DFT results

At the WC level, GaAl3N4 (Amm2) shows a calculated band gap of 3.1 eV. When Al0.75Ga0.25N (alloy, wurtzite, P63mc) is measured, the band gap is 5.25 eV (film, 300 K, deep-UV photoluminescence).
According to HISS+SOC, BaGe2Sn3 (P6/mmm, No. 191) has a calculated band gap of 0.0 eV.
According to DFT (PBEsol), ordered W0.5Mo0.5SiC2 (P3m1, No. 156) (+1% uniaxial strain along [0001]) has a calculated band gap of 0.0 eV.
According to WC, K4InI4Br (Cm, No. 8) has a calculated band gap of 2.7 eV.
At the AM05 level, La6Zn4AlSi (I4/mmm) shows a calculated band gap of 0.0 eV.
At the hybrid DFT (HSE06) level, InAl3PAs3 (Pmm2) (at 4 GPa) shows a calculated band gap of 1.9 eV.
According to DFT (PBEsol), Pd3In2 (I4/mmm) (on the lattice of Pd3Al2) has a calculated band gap of 0.0 eV.
At the DFT (PBEsol) level, HgZn7S6Te2 (P3m1) (+1% biaxial strain in the (0001) plane) (remark: doubtful: the gap is so narrow that the bands may be crossed or inverted) shows a calculated band gap of 0.1 eV.
At the hybrid DFT (HSE06) level, Mo3In (P4/mmm, No. 123) (on the lattice of Ta3In) shows a calculated band gap of 0.0 eV.
At the DFT-LDA level, ZnFeSe2 (P-4m2) (remark: not the ground state) shows a calculated band gap of 0.0 eV.
At the HSE06+D3(BJ) level, P2Te (P21/m, No. 11) (on the lattice of P2Se) shows a calculated band gap of 0.0 eV.
According to WC, NiAu2CuSn2 (Immm, No. 71) (+0.75% uniaxial strain along [001]) has a calculated band gap of 0.0 eV.
At the rev-vdW-DF2 level, MgLu2N (P63/mmc, No. 194) (on the lattice of MgSc2N) shows a calculated band gap of 0.0 eV.
According to DFT (PBEsol), HfMgB4 (P6/mmm, No. 191) (2 + 2 superlattice) has a calculated band gap of 0.0 eV.
At the hybrid DFT (HSE06) level, BiAlF6 (R-3, No. 148) (on the lattice of BiGaF6) shows a calculated band gap of 7.1 eV.
According to CAM-B3LYP, ZrS2 (zirconium disulfide) (Fd-3m, No. 227) has a calculated band gap of 3.9 eV. Measurements on ZrS2 (phase not stated) find a band gap of 1.68 eV (single crystal, 298 K, indirect, E perpendicular to c, optical transmission).
At the HSEsol level, NbTe2 (R3m) shows a calculated band gap of 0.0 eV. Experiment gives NbTe2 (C2/m) a band gap of 0 eV (a metal, no gap).
At the DFT-LDA level, CsNaLiP (R3m, No. 160) (remark: doubtful: the gap is so narrow that the bands may be crossed or inverted) shows a calculated band gap of 0.1 eV.
According to hybrid DFT (HSE06), Ag3PdNi (P2/m, No. 10) (at 16 GPa) has a calculated band gap of 0.0 eV.
According to DFT (PBEsol), Sn4C5 (I4/m) has a calculated band gap of 0.0 eV.
According to HSEsol, Ta2AuSi (P4/mmm, No. 123) has a calculated band gap of 0.0 eV.
According to hybrid DFT (HSE06), SrHfO3 (strontium hafnate) (R3c, No. 161) (on the lattice of SrTiO3) has a calculated band gap of 6.2 eV. In the lab, unstrained SrHfO3 (cubic perovskite, Pm-3m) shows a band gap of 6.1 eV.
At the hybrid DFT (HSE06) level, LaVO4 (lanthanum vanadate) (P4/nbm, No. 125) (at 3 GPa) shows a calculated band gap of 4.1 eV. In experiments on LaVO4 (monoclinic monazite, P21/c) at ambient pressure, the band gap is 3.4 eV (powder, 300 K, diffuse reflectance).
At the DD-RSH-CAM level, Na2HfCl4Br2 (I4/m, No. 87) shows a calculated band gap of 6.7 eV.